Q: What does r²SCAN give for the (110) facet of elpasolite Rb2NaYF6 (terminated by half a plane of F, with Rb2NaYF2 beneath, from the bulk band edges)?
A: The E_vac − E_VBM is 8.8 eV.

Task: estimate the r²SCAN result for the (001) facet of LiLa2HO3 (Immm, orthorhombic) (O-terminated, with La beneath, from the bulk band edges).
Answer: E_vac − E_VBM 4.3 eV

Task: estimate the HSE06 result for the (100) surface of SrCuSeF (P4/nmm) (ending in SrCuSeF over SrCuSeF, from the bulk band edges).
Answer: E_vac − E_VBM 4.1 eV

Task: estimate the r²SCAN result for the (010) facet of 6-MnP4 (terminated by half a plane of P, with P beneath, from the bulk band edges).
Answer: E_vac − E_VBM 5.2 eV

Task: estimate the r²SCAN result for the (112) facet of Cu4TiSe4 (copper titanium selenide) (I-42m, tetragonal) (Ti-terminated, with 4 Se beneath, from the bulk band edges).
Answer: E_vac − E_VBM 4.1 eV

Q: What does r²SCAN+rVV10 give for the (102) facet of ScSbTe3 (Pnma, orthorhombic) (terminated by Sb (out of SbTe3), with Te, 2 Te (out of SbTe3), Sc and Te beneath, from the bulk band edges)?
A: The E_vac − E_VBM is 4.5 eV.

Task: estimate the r²SCAN result for the (101) surface of chalcopyrite GaAlAs2 (I-42d) (ending in half a plane of As over Ga, As and Al, from the bulk band edges).
Answer: E_vac − E_VBM 5.2 eV

Q: What does HSE06 give for the (010) facet of C7H8CuIN2O (P-1, triclinic) (terminated by H (out of CH), with 2 H, C, H, CO, C, CNH2, C, C (out of CH) and CH beneath, from the bulk band edges)?
A: The E_vac − E_VBM is 4.6 eV.

Q: What does HSE06 give for the (013) facet of Ba2CaF6 (barium calcium fluoride) (Immm, orthorhombic) (F-terminated, with 2 F beneath, from the bulk band edges)?
A: The E_vac − E_VBM is 8.8 eV.

Task: estimate the r²SCAN result for the (001) surface of Ba(NH3)(BH4)2 (Pnma) (ending in H over 2 H, from the bulk band edges).
Answer: E_vac − E_VBM 7.4 eV

Task: estimate the r²SCAN result for the (10-11) facet of Sr3GaN3 (strontium gallium nitride) (P63/m, hexagonal) (Sr-terminated, with N beneath, from the bulk band edges).
Answer: E_vac − E_VBM 2.4 eV

Task: estimate the r²SCAN+rVV10 result for the (010) facet of Zn2MnTe3 (zinc manganese telluride) (Cc, monoclinic) (ZnMnTe2-terminated, with Zn2Te2 beneath, from the bulk band edges).
Answer: E_vac − E_VBM 5.5 eV

Task: estimate the r²SCAN result for the (112) facet of scheelite LaNbO4 (O-terminated, with 2 O beneath, from the bulk band edges).
Answer: E_vac − E_VBM 7.4 eV

Q: What does HSE06 give for the (001) facet of Ba2SiSe4 (P21/m, monoclinic) (Ba-terminated, with Se beneath, from the bulk band edges)?
A: The E_vac − E_VBM is 4.7 eV.

Q: What does r²SCAN give for the (10-1) surface of MoMn2P12 (C2/c) (ending in P over 3 P, from the bulk band edges)?
A: The E_vac − E_VBM is 5.4 eV.

Q: What does HSE06 give for the (11-20) facet of CaLaPS (R3m, rhombohedral) (CaLaPS-terminated, with CaLaPS beneath, from the bulk band edges)?
A: The E_vac − E_VBM is 4.5 eV.

Q: What does r²SCAN give for the (010) facet of perovskite YRuO3 (YO-terminated, with O beneath, from the bulk band edges)?
A: The E_vac − E_VBM is 2.9 eV.

Q: What does HSE06 give for the (10-10) facet of BaCu2GeS4 (P3121, trigonal) (S-terminated, with Ge beneath, from the bulk band edges)?
A: The E_vac − E_VBM is 5.4 eV.

Task: estimate the r²SCAN result for the (001) facet of perovskite GdGaO3 (O-terminated, with 2 O and Gd beneath, from the bulk band edges).
Answer: E_vac − E_VBM 6.2 eV

Q: What does r²SCAN give for the (111) facet of NiGaCr4Se8 (nickel gallium chromium selenide) (F-43m, cubic) (terminated by half a plane of Cr, with Ni beneath, from the bulk band edges)?
A: The E_vac − E_VBM is 5.2 eV.

When SrSnO3 (Pnma) is measured, the ionisation energy is 8.024 eV (film, 11 nm, in situ UPS).
Q: What does r²SCAN give for the (001) facet of tetragonal SrSnO3 (SnO2-terminated, with SrO beneath, from the bulk band edges)?
A: The E_vac − E_VBM is 6.0 eV.

Task: estimate the r²SCAN result for the (101) facet of tetragonal Ba2YCu3O6 (CuO-terminated, with Ba beneath, from the bulk band edges).
Answer: E_vac − E_VBM 3.7 eV

Q: What does r²SCAN+rVV10 give for the (001) facet of Rb2ZnI4 (rubidium zinc iodide) (P21/m, monoclinic) (Rb-terminated, with I beneath, from the bulk band edges)?
A: The E_vac − E_VBM is 5.4 eV.

Q: What does HSE06 give for the (02-27) surface of Ba3Sc4O9 (R-3m) (ending in Ba3Sc4O9 over Ba3Sc4O9, from the bulk band edges)?
A: The E_vac − E_VBM is 5.2 eV.